Computed values

Calculations on LiCuGe [Pnma] (no spin) with r²SCAN yield a mean atomic volume of 15 Å3/atom. Calculations on Cs2HgSn [Cmcm] with HSE yield a formation energy per atom of -0.3 eV/atom. Calculations on Sc2ZrFe [Cmcm] with LDA yield a magnetic moment of 0.0 Bohr magnetons per atom. Calculations on KAg3F3 [C2/m] with r²SCAN yield a calculated density of 6.03 g/cm3, an energy relative to the most stable decomposition products of 19 meV/atom, an E_coh of 3.24 eV/atom and a density of states at the Fermi energy of 0.08 per eV per atom. Calculations on RhPSe [P213] with r2SCAN+rVV10 yield a calculated density of 7.21 g/cm3 and an E_coh of 4.78 eV/atom. Measurements on it find a density of 7.26 g/cm³ (pyrite type, 298 K, ordered, X-ray density). With HSE, we obtain for B14Se5 [C2] a computed bandgap energy of 2.6 eV. Calculations on NbS2Cl2 [C2/m] with HSE yield a computed bandgap energy of 2.4 eV. As measured, it has a band gap of 1.89 eV (single crystal, 298 K, indirect, optical absorption). With r²SCAN, we obtain for MgCuAs [P63mc] a calculated density of 5.16 g/cm3 and an E_coh of 3.20 eV/atom. With r²SCAN, we obtain for Cu2V4O11 [P-1] a mean atomic volume of 12 Å3/atom. With r²SCAN, we obtain for Zr2Pd3ZnIn2 [R3m] a formation energy per atom of -0.6 eV/atom. With r²SCAN, we obtain for Al2(HPO4)(H2PO4)(PO4) [P1] a mean atomic volume of 13 Å3/atom. Calculations on lithium gallium selenide [Pna21] with r²SCAN yield a calculated density of 4.16 g/cm3, an energy relative to the most stable decomposition products of -81 meV/atom and an E_coh of 3.42 eV/atom. Experiment gives LiGaSe2 (Pna21) a density of 4.24 g/cm³ (single crystal, calculated from X-ray cell). Calculations on K3FeO2 [P41212] with r²SCAN yield a mean atomic volume of 22 Å3/atom. As measured, K3FeO2 (P41212) has a volume of 21.39 Å³/atom (diffraction). Calculations on Ca2Ir [Cmce] with r²SCAN yield a magnetic moment of 0.0 Bohr magnetons per atom. Calculations on RhSeCl [P63mc] with r2SCAN+rVV10 yield an E_exfol of 19.5 meV/Å². Calculations on lithium borocarbide [P63/mmc] with HSE yield a computed direct gap Eg^dir of 1.95 eV, a calculated density of 2.19 g/cm3 and an energy relative to the most stable decomposition products of -100 meV/atom. With r²SCAN, we obtain for SrFe2O4 [Cm] a calculated density of 4.34 g/cm3, an energy relative to the most stable decomposition products of 18 meV/atom and an E_coh of 5.36 eV/atom. With GGA-PBE, we obtain for V2Si2B2O8(BO3) [R32] a mean atomic volume of 10 Å3/atom. With HSE, we obtain for Cs2Ca2BrCl5 [I4/mmm] a computed bandgap energy of 6.4 eV. Calculations on cesium ferrate [C2/m] with r2SCAN+U yield a largest atom-resolved magnetic moment of 1.42 μ_B, a saturation magnetization of 0.00 T and an energy advantage of parallel spin alignment over the best alternative arrangement of -1 meV per magnetic atom. With r2SCAN+D3, we obtain for (N2S3)(AsF6)2 [P1] a calculated density of 3.12 g/cm3. With r2SCAN+rVV10, we obtain for PdPt2Cl6 [C2/m] a calculated density of 5.66 g/cm3 and an E_coh of 3.31 eV/atom. Calculations on Li5Nd4LuSe2S8(001) [P-1] with r²SCAN yield a surface energy per unit area of 0.3 J/m². With HSE, we obtain for delafossite copper indium oxide [R-3m] a computed direct gap Eg^dir of 2.64 eV.